First-principles data

hcp zirconium
functional: DFT-LDA
average DOS within approximately ±0.2 eV of the Fermi level: 1.034 states/eV per atom
average electron speed at the Fermi level: 3.005 10⁵ m/s

(110) B1 cesium fluoride surface, 8.4-Å-thick slab
functional: GGA-PBEsol
surface energy γ: 0.25 J/m²

Ge3Si in P63mc, (10-10) surface, 7.0 Å film, hydrogen-capped
functional: HSE06@PBE
computed lowest direct bandgap: 1.730 eV

(10-10) wurtzite indium antimonide surface, 11.8-Å-thick slab
functional: DFT-LDA
computed lowest direct bandgap: 0.552 eV
measured: bulk InSb (cubic, F-43m): band gap 0.18 eV (300 K)

SnSiGe2O8 in P-1
functional: GGA-PBE
effective mass of electrons: 0.24 m₀

(010) AlBN2 surface in Cm, 4.1-Å-thick slab
functional: GGA-PBEsol
remark: doubtful: it includes the strain energy of another functional's geometry
surface energy γ: 2.25 J/m²

Ti3Hf2CN4 in R3m, S_N center (site 1 of 4), 6.25% S doping
functional: GGA-PBEsol
remark: doubtful: the k-mesh, or the interpolation on it, may be too coarse
average DOS within approximately ±0.4 eV of the Fermi level: 0.330 states/eV per atom

ordered TiSi0.5Ge0.5 in C2/m
functional: GGA-PBEsol
remark: without LO-TO splitting
highest optical phonon frequency at Γ: 375 1/cm

ZnMgAl4O8 in F-43m
functional: DFT-LDA
E_f: -3.21 eV atom⁻¹

ordered InSe0.5S0.5 in R3m
functional: PBE+D3(BJ)
effective mass of electrons: 0.11 m₀

Sc4InN5 in C2/m, (100) surface, 18.4 Å film
functional: B3LYP+D3(BJ)
electron affinity χ: 2.97 eV

(100) MnP-type nickel monosilicide surface, 13.0-Å-thick slab
functional: GGA-PBEsol
computed energy band gap: 0.00 eV
measured: bulk NiSi (Pnma): band gap 0 eV (a metal, no gap)

Fe3Mn3Si2 in P-6m2, Ga_Si center (site 1 of 2), 16.7% Ga doping
functional: GGA-PBE
average DOS within approximately ±0.4 eV of the Fermi level: 1.045 states/eV per atom
spin polarization around the Fermi energy: 0.38 %
total magnetic moment per cell: 25.69 Bohr magnetons
largest on-site spin moment: 1.495 Bohr magnetons

(010) IrTiO4 surface in Cmmm, 6.5-Å-thick slab
functional: GGA-PBE
mean distance to the closest neighbouring atom: 1.918 Å
height difference between the highest and lowest nuclei in the film: 5.975 Å
minimum atomic pair distance r_min: 1.816 Å

AlNb2C MAX phase in P63/mmc, B_C center, 25% B doping
functional: GGA-PBEsol
average DOS within approximately ±0.4 eV of the Fermi level: 0.374 states/eV per atom

Al4CuMo in I4/mmm
functional: EAM (force field)
cell volume per atom: 20.0 Å^3/atom

SnSSe in P3m1
functional: PBE+D3(BJ)
cell parameter a: 3.751 Å
cell length c: 11.86 Å

La2BiO2 in I4/mmm, Ba substituting for La, 1 in 10
functional: r²SCAN
remark: doubtful: it includes the strain energy of another functional's geometry
substitutional energy: 1.68 eV

(11-20) NbHfCN surface in R3m, 6.3-Å-thick slab
functional: rev-vdW-DF2
remark: doubtful
average DOS within approximately ±0.2 eV of the Fermi level: 0.431 states/eV per atom

(100) AgLi2Sb surface in Cmcm, 12.1-Å-thick slab
functional: PET-OMat-S (machine-learned potential)
surface energy γ: 0.36 J/m²

Si5C2Ge3 in C2, Bi substituting for Ge (site 1 of 2), 1 in 9
functional: GFN1-xTB (tight binding)
computed energy separation between the highest filled and lowest empty states: 0.000 eV

ordered Al0.5Ga0.5P in P-4m2
functional: r²SCAN
formation energy referenced to the F-43m phases of GaP and AlP: 3.513 meV per atom

(100) CrPAs surface in C2/m, 10.9-Å-thick slab
functional: GGA-PBE
remark: doubtful: it includes the strain energy of another functional's geometry
surface energy γ: 1.23 J/m²

Fe12SnPbBi2 in P-6m2
functional: GGA-PBEsol
average DOS within approximately ±0.4 eV of the Fermi level: 0.685 states/eV per atom
spin polarization around the Fermi energy: -11.90 %
largest on-site spin moment: 2.415 Bohr magnetons
formation energy referenced to the P-6m2 phases of Fe6SnBi and Fe6PbBi: 2.357 meV per atom

ordered In0.75Ga0.25Se in P3m1, Vac_Se (q = 0) center (site 3 of 4), simulation box of 32 atoms
functional: PBE+D3(BJ)
mean outward relaxation of the nearest neighbours around the defect: -0.277 Å
maximum host-atom displacement: 0.283 Å

ordered GaTe0.5Se0.5 in P3m1, 2D sheet, 1-layer-thick film
functional: HSE06@PBE
remark: doubtful
electron affinity χ: 3.88 eV

(010) ordered Hf0.6Zr0.4C surface in Immm, 6.9-Å-thick slab
functional: GGA-PBEsol
surface energy γ: 1.94 J/m²

rutile germanium dioxide in P42/mnm, Vac_O (q = 0) center, simulation box of 24 atoms
functional: GGA-PBE
mean outward relaxation of the nearest neighbours around the defect: -0.035 Å
maximum host-atom displacement: 0.105 Å

(11-20) CuAu surface in P-6m2, 8.6-Å-thick slab
functional: GGA-PBEsol
average DOS within approximately ±0.2 eV of the Fermi level: 0.342 states/eV per atom

(11-20) MnCdTe2 surface in P-3m1, 6.2-Å-thick slab
functional: revPBE
remark: doubtful: it includes the strain energy of another functional's geometry
surface energy γ: 0.24 J/m²

Ta2NbIr in Fm-3m
functional: DFT-LDA
average DOS within approximately ±0.4 eV of the Fermi level: 0.554 states/eV per atom

Mg17La2 in R-3m, Lu_La center, 1 in every 4 substituted
functional: r²SCAN
average DOS within approximately ±0.4 eV of the Fermi level: 0.419 states/eV per atom